Computed values

Formula, Symmetry, Case, experiment, Method, Remark, Result
WMoCuLi2O8, "P1, #1", -, -, PBE, -, mean electron effective mass 1.30 m_e
BiInAg(010) slab, "Imm2, #44", t_film = 10.6 Å, -, r²SCAN, -, density of states within about 0.2 eV of the Fermi level 0.531 states/eV per atom
B1 zinc monoxide(001) slab, -, t_film = 4.3 Å, ZnO (phase not stated): electron affinity = 4.1 eV (from conduction band level relative to vacuum), rSCAN, -, electron affinity 4.10 eV
Co, Fm-3m, -, "C44 = 92 GPa (298 K), Poisson's ratio = 0.337 (β (fcc), 298 K), Debye temperature = 410 K (cubic); Co (P63/mmc): longitudinal speed of sound = 5.88 km/s (293 K), transverse speed of sound = 3000 m/s, or 3 km/s; Co (cubic close-packed (fcc), nanocrystalline, Fm-3m): ordered moment = 1.8 μB (film, 21.6 nm, for Co, 300 K, SQUID magnetometry)", PBE, -, elastic constant C44 150.3 GPa; largest spin moment on one atom 1.707 μB; Poisson's ratio (Hill average) 0.294; longitudinal speed of sound in a polycrystal 6.333 km/s; transverse speed of sound in a polycrystal 3.422 km/s; elastic Debye temperature 512.9 K
VTa5C6(100) slab, "C2/m, #12", t_film = 13.2 Å, -, LDA, -, surface energy 1.72 J/m2
AgPt, "P-6m2, #187", "nickel on the platinum site, 8.33% Ni doping", -, PBE, -, lattice constant a 2.797 Å; lattice constant c 4.803 Å; mean distance from the doped site to its 12 nearest neighbours 2.816 Å; change in volume per atom -1.121 %
GaTe, -, "neutral Ga vacancy in a sheet, 36-atom cell, Te-rich", -, PBE+D4, doubtful: it includes the strain energy of another functional's geometry, formation energy 1.61 eV
MnPdGe, -, "(10-10) film, about 10 Å thick, with Pt for the outermost Pd", -, PBEsol, -, net magnetic moment 1.19 μB/atom